DFT results

When Hg2SSe (space group P3m1) is calculated with Stillinger-Weber (force field) (remark: without LO-TO splitting), the top zone-centre optical mode is 339 cm^-1.
When antifluorite lithium telluride (space group Fm-3m) is calculated with PBEsol (remark: without LO-TO splitting), the top zone-centre optical mode is 307 cm^-1.
We ran PBEsol on BaHgO2 (space group R-3m) (remark: without LO-TO splitting) and found that its top zone-centre optical mode is 638 cm^-1.
When B2 cobalt aluminide (external pressure of 3 GPa) is calculated with PET-OMAD-S (machine-learned potential) (remark: without LO-TO splitting), the top zone-centre optical mode is 346 cm^-1.
When α-sodium azide is calculated with PBEsol (remark: without LO-TO splitting), the top zone-centre optical mode is 2210 cm^-1.
We ran PBEsol on Nb2CN (space group P4/mmm) (remark: without LO-TO splitting) and found that its top zone-centre optical mode is 556 cm^-1.
We ran PBEsol on NbRuPtTi (space group P4mm) (remark: without LO-TO splitting) and found that its top zone-centre optical mode is 296 cm^-1.
In experiments on LiH (Fm-3m) at ambient pressure, the highest zone-centre phonon is 590.4 cm⁻¹ (zone-centre TO phonon). When rock-salt lithium hydride (external pressure of 10 GPa) is calculated with LDA (remark: without LO-TO splitting), the top zone-centre optical mode is 830 cm^-1.
Experimentally, BP (F-43m) has a highest zone-centre phonon of 794 cm⁻¹ (zinc blende, 300 K, Raman scattering). We ran PBEsol on c-boron phosphide (remark: without LO-TO splitting) and found that its top zone-centre optical mode is 810 cm^-1.
When famatinite-type InGa3P4 (space group I-42m) is calculated with PET-OMAD-S (machine-learned potential) (remark: without LO-TO splitting), the top zone-centre optical mode is 370 cm^-1.
Experimentally, CdS (F-43m) has a highest zone-centre phonon of 246 cm⁻¹ (film, 4.1 nm, 100 K, in situ resonant Raman). We ran PBEsol on CdS (space group P63mc) (remark: without LO-TO splitting) and found that its top zone-centre optical mode is 297 cm^-1.
When W5Ti3 (space group R32) is calculated with PBEsol (remark: without LO-TO splitting), the top zone-centre optical mode is 319 cm^-1.
Measurements on GeO2 (P42/mnm) find a highest zone-centre phonon of 873 cm⁻¹ (rutile-type, 300 K, micro-Raman spectroscopy). We ran PET-OMAD-S (machine-learned potential) on rutile GeO2 (space group P42/mnm) (remark: without LO-TO splitting) and found that its top zone-centre optical mode is 810 cm^-1.
When HgZnS2 (space group P3m1) is calculated with Stillinger-Weber (force field) (remark: without LO-TO splitting), the top zone-centre optical mode is 450 cm^-1.
We ran PET-OMAD-S (machine-learned potential) on titanium nitride (TiN) (+0.8% [111] uniaxial strain) (remark: without LO-TO splitting) and found that its top zone-centre optical mode is 532 cm^-1.
We ran MACE-MPA-0 (machine-learned potential) on AlBPSb (space group P3m1) (remark: without LO-TO splitting) and found that its top zone-centre optical mode is 452 cm^-1.